First-principles data

formula, symmetry, method, result, measured
zirconium trihydride, "Fm3̄m, No. 225", r2SCAN, theoretical band gap 0.0 eV, -
Cs₄PtAu₃, "P3̄m1, No. 164", "r2SCAN+rVV10, for the best-conducting or the mean polarisation", energy of the lowest plasmon for the best-conducting or the mean polarisation 4.48 eV, -
Ca3SnO, P63/mmc, HSE06, theoretical band gap 0.9 eV, -
ScAl₃C₂O₂, "R3̄m, No. 166", r2SCAN, "electronic permittivity 6.44; lowest optical vibration 136 cm⁻¹; highest vibration at Γ, with the longitudinal shift 844 cm⁻¹; largest principal refractive index 2.58; largest principal Born charge of Sc 4.90 e", -
Na₃Y(BO₃)₂, "Pnma, No. 62", r2SCAN, net magnetic moment 0.0 μB per atom, -
Ce₃TiBi₅, "P6₃/mcm, No. 193", r2SCAN+rVV10, volume 29 Å³ per atom, -
fluorite-type lead difluoride, -, HSE06, theoretical least direct gap 5.85 eV; theoretical band gap with spin-orbit coupling 5.32 eV, "band gap = 5.84 eV (298 K, reflectance), band gap = 5.0 eV (cubic)"
NiCrF₆, "R3̄, No. 148", "derived from harmonic phonons (r2SCAN+U, with PBE+U's Born charges)", harmonic heat capacity per volume at 298 K by r2SCAN+U 2.86 MJ/(m³·K), -
AlOCl, Pmmn, r2SCAN+rVV10, volume 15 Å³ per atom, volume = 16.71 Å³/atom (diffraction)
Tl₃NbO₄, "P3̄, No. 147", r2SCAN+rVV10, volume 22 Å³ per atom, -
ordered LiBa₀.₅Ca₀.₅Bi, "P3̄m1, No. 164", r2SCAN+rVV10, "hole mass in the heaviest direction 0.46 mₑ; holes' distance to the next band at their edge 0.28 eV; electrons' least distance to the next band, among the states near their edge 1.24 eV; holes' least distance to the next band, among the states near their edge 0.19 eV; mean mass of the heavier carrier 0.40 mₑ; contrast between the electrons' and the holes' directions 17.9", -
Zr₂InN MAX phase, -, r2SCAN+rVV10, share of sunlight that a flat surface absorbs 45 %; plasmonic quality −ε1/ε2 at 633 nm 0.00; reflectance at 633 nm 52 %, -